At the DFT (PBE) level, AlInO3 (R32) (at the lattice parameters of InGaO3) shows a calculated Eg^dir of 2.092 eV.
In experiments on unstrained Al2O3 (α, R-3c), the band gap is 8.8 eV (direct). According to DFT (r2SCAN), Al2O3 (Pna21) (+2% biaxial strain in the (001) plane) has a calculated Eg^dir of 5.610 eV.
At the HSE06@PBE level, GaIn2AlAs4 (P-42m) (ε_[001] = +1.6%, uniaxial) shows a calculated Eg^dir of 0.897 eV.
According to PBE0+D3(BJ)-ATM, KMgScN2 (P-4m2) (+2.4% uniaxial strain along [001], other dimensions held) has a calculated Eg^dir of 4.079 eV.
According to PBE+D3(BJ), WSe3 (P-421m) (-1.6% biaxial strain in the (001) plane) (remark: doubtful: the gap is so narrow that the bands may be crossed or inverted) has a calculated Eg^dir of 0.331 eV.
According to LAK, InGaAlP3 (P3m1) (-1% biaxial strain in the (0001) plane) has a calculated Eg^dir of 1.931 eV.
According to HSE06+D3(BJ)-ATM, Sc4InGaN6 (Pm) has a calculated Eg^dir of 2.217 eV.
According to GW (G0W0 from PBE), titanium orthosilicate (Cmmm) has a calculated Eg^dir of 2.790 eV.
According to HSE06@PBE, WSnS5 (C2) (+1.5% [010]/[100] shear strain) (remark: doubtful: the cells may differ in a second way, such as a distortion that only some of them made, so their differences needn't come from the stated change) has a calculated Eg^dir of 1.111 eV.
Experiment gives GeS0.5Se0.5 (alloy, Pnma) a smallest direct gap of 1.38 eV (polarised absorption and photoreflectance). At the rev-vdW-DF2 level, ordered GeS0.5Se0.5 (Pmn2_1) shows a calculated Eg^dir of 1.068 eV.
According to HSE03, Zr2BiLiO6 (P4/mmm) has a calculated Eg^dir of 3.506 eV.
According to DFT (r2SCAN), ordered Zr0.5Hf0.5O2 (P-4m2) (at the lattice parameters of ZrTiO4) has a calculated Eg^dir of 5.127 eV.